Simulation summary

With PBEsol, we obtain for YSc2GaN4 (Pm) (remark: without LO-TO splitting) a maximum zone-center phonon frequency (no LO-TO splitting) of 653 1/cm.
Calculations on tetragonal aluminum phosphide (P4₂/mnm, tetragonal) (under biaxial strain of -1.5% in the (100) plane) with r2SCAN yield a c of 3.840 Å, a crystal density of 2.271 g cm⁻³, a mean NN distance of 2.340 Å, a shortest Al–neighbor distance in the first coordination shell of 2.340 Å, a distance from Al to its farthest first-shell neighbor of 2.387 Å and a strain perpendicular to the (100) plane of 1.595 %. In the lab, unstrained AlP (cubic, F-43m) shows a density of 2.4 g/cm³ (300 K).
Calculations on hexagonal CoAl₃ (P6₃/mmc, hexagonal) with HSE06 yield a frequency of the lowest Γ-point optical mode (negative values denote imaginary frequencies) of 125.0 1/cm.
Calculations on tetragonal PbCl₂F (I4/mmm, tetragonal) with PBEsol yield a V/N of 31.9 Å³/atom.
With EAM (force field), we obtain for tetragonal FePtAl₂ (P4/mmm, tetragonal) (remark: without LO-TO splitting) a maximum zone-center phonon frequency (no LO-TO splitting) of 307 1/cm.
Calculations on monoclinic carbon dioxide (Cc, monoclinic) with TM yield a V/N of 7.8 Å³/atom. When CO2 (Pa-3) is measured, the volume is 14.82 Å³/atom (150 K, diffraction).
Calculations on Cu2As (P4/nmm) with PET-OMat-S (machine-learned potential) yield a formation energy from the elements of 0.02 eV/atom.
With BEEF-vdW, we obtain for L12 Fe₃Ge (remark: without LO-TO splitting) a maximum zone-center phonon frequency (no LO-TO splitting) of 276 1/cm.
Calculations on tetragonal MgAg₂Sn (P4/mmm, tetragonal) with PBEsol yield a basal-plane ρλ of 10.84 10⁻¹⁶ Ω m², a ρ0λ along c of 9.414 10⁻¹⁶ Ω m², a VRH Poisson's ratio of 0.367, a polycrystalline longitudinal sound velocity of 3.757 km s⁻¹, a S-wave velocity of the polycrystalline material of 1.724 km s⁻¹ and a θD^el of 217.0 K.
Calculations on AlInN2 (P-4m2) with r2SCAN+rVV10 (remark: doubtful: it includes the strain energy of another functional's geometry) yield an energy of mixing ΔE_mix (reference states: AlN and InN, both in space group F4̄3m) of 60.75 meV atom⁻¹.
Calculations on LaPdSi (P-6m2) with PBEsol yield a resistivity ρ at 300 K of 57.2 micro-ohm cm.
Calculations on IrPt2Zn (P4/mmm) with HSE06 yield an incompressibility of 256 GPa.
With PBEsol, we obtain for monoclinic HfSnO₄ (P2₁/c, monoclinic) a computed E_gap of 2.55 eV.
Calculations on orthorhombic TiMnMo (Imma, orthorhombic) with PBEsol+SOC yield a magnetic moment of 0.28 μB per atom.
With r2SCAN, we obtain for orthorhombic TaNb₃Sn₂ (Amm2, orthorhombic) a frequency of the lowest Γ-point optical mode (negative values denote imaginary frequencies) of 96.87 1/cm.
With PBEsol, we obtain for tetragonal MgScNO (P4/mmm, tetragonal) a V/N of 10.5 Å³/atom.